r2SCAN predicts that Bi₂S₁₁ (P1̄, no. 2) (remark: the crystal is unstable) has an energy given off on taking up O2 of 3.89 eV per molecule.
PBE gives K₂SnF₆ (P4₂/mnm, no. 136) a formation energy of -2.74 eV per atom.
r²SCAN+rVV10 gives (ClO₂F)₄(Cl₂) (P1̄, no. 2) a density of 2.25 g/cm³, an energy above competing phases of 13 meV/atom and a cohesive energy of 2.19 eV/atom.
HSE06 gives K₂TeO₃ (P31m, no. 157) a calculated least direct gap of 5.38 eV, a density of 3.57 g/cm³ and an energy above competing phases of 84 meV/atom.
PBEsol ΔSCF, scaled to measurement gives LuCuO₂ (R3̄m, no. 166) an estimated energy of Ce³⁺'s lowest 4f-5d absorption of 2.88 eV.
PBE predicts that Sm₃Pt₄Al₄ (Immm, no. 71) has a density of 10.23 g/cm³, an energy above competing phases of -14 meV/atom and a states at Fermi level of 0.54 per eV per atom.
r2SCAN gives BaMn₄Sn₂ (P4₂/mnm, no. 136) a largest atomic moment of 4.16 μB, a magnetisation of 0.00 T, a size of the spin polarisation at Fermi level of 0.0 % and a lead of parallel spins over the best other order of -104 meV per magnetic atom.
r²SCAN+U gives KCrF₃ (I4/mcm, no. 140) a magnetic moment of 0.00 μB per atom.
r²SCAN+rVV10 predicts that Li₂MnTe₂ (P3̄m1, no. 164) has a formation energy of -0.86 eV per atom.
RPBE against the same structure predicts that Cs₂CrO₄ (C2/m, no. 12) (compare: structure) has an energy in RPBE above the lower structure in its try's report of 3 meV per atom.
r²SCAN with spin-orbit coupling predicts that Sr₃LaP₃ (Cc, no. 9) (temperature: 300, doping: 20) has a conductivity mass with 10²⁰ electrons per cm³ at 300 K of 1.73 mₑ, a peak power factor with electrons at 300 K for 10 fs of 22.9 μW/(cm K²), a peak power factor with electrons at 300 K for 10 fs along the best axis of 26.0 μW/(cm K²), a conductivity mass with 10²⁰ holes per cm³ at 300 K of 0.68 mₑ, a peak power factor with holes at 300 K for 10 fs of 6.6 μW/(cm K²) and a peak power factor with holes at 300 K for 10 fs along the best axis of 7.1 μW/(cm K²).
r2SCAN predicts that TmAgF₄ (P2₁/m, no. 11) has a volume of 12.6 Å³ per atom.
r²SCAN+U gives MnHPO₄ (C2/c, no. 15) a volume of 10.8 Å³ per atom.
r2SCAN gives Mn2ZnP2 (P42/nmc) a calculated band gap of 0.49 eV.
r2SCAN predicts that Li₂PdGeO₄ (P4/nmm, no. 129) (no spin) has a density of 4.33 g/cm³ and a cohesive energy of 4.42 eV/atom.
r2SCAN predicts that Cs2AcSe2 (R-3m) has a magnetic moment of 0.00 μB per atom.